[r2SCAN+rVV10] Hf3ZnN in Cmcm, (011) slab: E_vac − EF = 3.82 eV
[r2SCAN+rVV10] LiCu5I6 in C2: density = 5.47 g cm⁻³, energy relative to competing phases = 31 meV/atom, cohesive energy (E_coh) = 2.92 eV/atom
[Boltzmann equation in r2SCAN] CdZn4O5 in I-4m2: relative coherence contribution to the lattice thermal conductivity at 300 K (BTE, r2SCAN) = 1.49 %, κL,max/κL,min at 300 K (r2SCAN, BTE) = 2.23, worst-direction phonon thermal conductivity kph at 300 K (Boltzmann transport, r2SCAN) = 8.51 W/(m K), mean phonon Γ/ω at 300 K (r2SCAN BTE) = 0.95 %, orientationally averaged κ_lat at 300 K from r2SCAN = 15.5 W/(m K)
[r2SCAN+rVV10] BiInS4 in P2/m: phonon mean free path at 50% cumulative lattice thermal conductivity at 300 K (BTE, r2SCAN) = 27.1 nm, τ_4ph⁻¹/τ_tot⁻¹ for heat-carrying modes (r2SCAN-BTE, T = 300 K) = 8.0 %
[r2SCAN meta-GGA] Sc2S in P4/nmm: spectral width of the hyperbolic region = 0.00 eV, CIELAB chroma = 15, L* = 72, color coordinate a* = 7, b* = 13, smallest principal plasma frequency ħω_p = 2.13 eV
[G₀W₀@r2SCAN (with r2SCAN's spin-orbit coupling added)] HfSnO4 in P2/c: calculated Eg^dir (G0W0+SOC) = 5.79 eV, calculated Eg,dir − Eg (G0W0+SOC) = 0.07 eV
[r2SCAN+rVV10] BaAg2GeS4 in I-42m: density = 4.95 g cm⁻³, energy relative to competing phases = -31 meV/atom, cohesive energy (E_coh) = 4.04 eV/atom; vs observed: density 4.93 g/cm³ (tetragonal, calculated from X-ray cell)
[r2SCAN meta-GGA] ScZn2Ge in P4/mmm: E_f = -0.44 eV/atom
[r2SCAN meta-GGA] MnAu3Al in P2_1/m: E_f = -0.34 eV/atom
[HSE06 hybrid DFT] orthorhombic InS in Pnnm: calculated band gap = 1.82 eV; vs observed: band gap 2.07 eV (β, orthorhombic, indirect)
[r2SCAN meta-GGA] HoCoSi2 in Cmcm: minimum plasma frequency over all directions = 2.74 eV, ωp (maximum over directions) = 5.85 eV, plasma frequency for light polarized along a = 5.04 eV, ωp (E ∥ b) = 2.74 eV, Drude plasma frequency for E ∥ c = 5.85 eV, rms Fermi velocity = 5.62 10⁵ m/s
[r2SCAN+rVV10] ordered Sn0.5Ge0.5Se in Pmc2_1: lattice thermal conductivity along the most conductive direction at 300 K (BTE, r2SCAN) = 3.40 W/(m K)
[DD-RSH-CAM with spin-orbit coupling] Ca4ZnO5 in R-3m: calculated DD-RSH-CAM Eg(min. direct) − Eg(fundamental) = 0.02 eV
[Meep, on r2SCAN] Sr2Cu3O4Cl2 in I4/mmm, gap: own: mask ΔBF between two pitches = 16.5 nm, dense-line contrast of the mask = 99.9 %
[r2SCAN+U] NiO in Fm-3m, temperature: 300 (remark: without scattering by spins): largest principal value of the r2SCAN+U BTE lattice thermal conductivity tensor at 300 K = 42.02 W/(m K), average lattice thermal conductivity of the isotopically pure crystal at 300 K (BTE, r2SCAN+U) = 43.73 W/(m K), lattice thermal conductivity along the a axis at 300 K from the Boltzmann transport equation with r2SCAN+U = 42.02 W/(m K), b-axis κL at 300 K from the phonon BTE with r2SCAN+U = 42.02 W/(m K), phonon thermal conductivity in the c direction at 300 K from the BTE with r2SCAN+U force constants = 42.02 W/(m K); vs observed: thermal conductivity 30 W/(m K) (300 K), thermal conductivity 0.4 W/(cm K), or 40 W/(m K) (273 K)
[r2SCAN meta-GGA] Zr3ON in C2/m, (001) surface: E_vac − EF = 4.11 eV
[an index that was given by hand] La2UTc2 in P4/mbm, gap: HSE06 (remark: with an index that was given by hand): mask ΔBF between two pitches = 13.0 nm, film thickness required to reach an optical density of 3 at 193 nm = 88 nm, dense-line contrast of the mask = 95.6 %, film n at 193 nm = 1.04, film extinction coefficient at 193 nm = 1.27
[rev-vdW-DF2] MgZrN2 in I4_1/amd: E_f = -1.55 eV/atom
[r2SCAN meta-GGA] CaZn2O3 in Cmc2_1: volume = 13.3 A^3/atom
[r2SCAN meta-GGA] ordered SnTe0.25S0.75 in Pm: E_f = -0.40 eV/atom
[r2SCAN+rVV10] Ba2CuSn3 in Fmmm, (010) slab: surface energy per unit area = 0.89 J/m2
[r2SCAN+rVV10] Sc2BC2 in I4/mmm: E_f = -0.72 eV/atom
[AMSET in r2SCAN with spin-orbit coupling] CdAlSbTe in R3m, temperature: 300, carriers: holes, doping: 19: hole mobility at 300 K (AMSET) = 153 cm² V⁻¹ s⁻¹, p-type Seebeck coefficient S (10¹⁹ cm⁻³, 300 K, AMSET) = 209 μV/K, maximum p-type power factor at 300 K from AMSET = 18.2 μW/(cm K²)
[optB86b-vdW] Sr2H2Te in P-3m1: volume = 24.9 A^3/atom
[Boltzmann equation in r2SCAN+rVV10, with Pb's mass set to 118.7] Pb2P2Se6 in P21/c, temperature: 300, mass of: Pb, mass: 118.7: average lattice thermal conductivity at 300 K (BTE, r2SCAN) with the atomic mass of one element changed = 0.46 W/(m K), largest eigenvalue of κ_lat (r2SCAN, phonon BTE, T = 300 K, one element's mass altered) = 0.53 W/(m K), minimum over directions of the lattice thermal conductivity κl at 300 K from r2SCAN Boltzmann transport with mass substitution on one element = 0.43 W/(m K), lattice thermal conductivity anisotropy κ_max/κ_min at 300 K with one element's mass changed (BTE, r2SCAN) = 1.23, direction-averaged κL at 300 K without isotope scattering (r2SCAN phonon BTE, modified atomic mass for one element) = 0.47 W/(m K), mean relative phonon linewidth at 300 K (BTE, r2SCAN, one element's mass changed) = 6.04 %
[DFT (PBEsol)] BaPtBi in P-6m2: E_f = -0.74 eV/atom
[r2SCAN+rVV10] Sn4SbTe3 in I4/mmm: B0 = 49 GPa
[r2SCAN+rVV10] RbBaTaS4 in Pnma: density = 4.33 g cm⁻³, energy relative to competing phases = -28 meV/atom, cohesive energy (E_coh) = 5.12 eV/atom
[r2SCAN meta-GGA] ZnInAlTe4 in I-4: lattice thermal conductivity along the most conductive direction at 300 K (BTE, r2SCAN) = 5.38 W/(m K)
[G₀W₀@r2SCAN, with spin-orbit coupling where it matters, averaged at 300 K, over all directions] Ba4SrHf5O15 in R-3m: average hole effective mass (G0W0) = 1.96 m_e
[DD-RSH-CAM with spin-orbit coupling] ZnInAsTe in R3m: calculated DD-RSH-CAM Eg(min. direct) − Eg(fundamental) = 0.00 eV
[r2SCAN meta-GGA] YZr4N4 in I4/m: density = 6.71 g cm⁻³, energy relative to competing phases = 37 meV/atom, cohesive energy (E_coh) = 6.85 eV/atom, D(EF) = 0.33 per eV per atom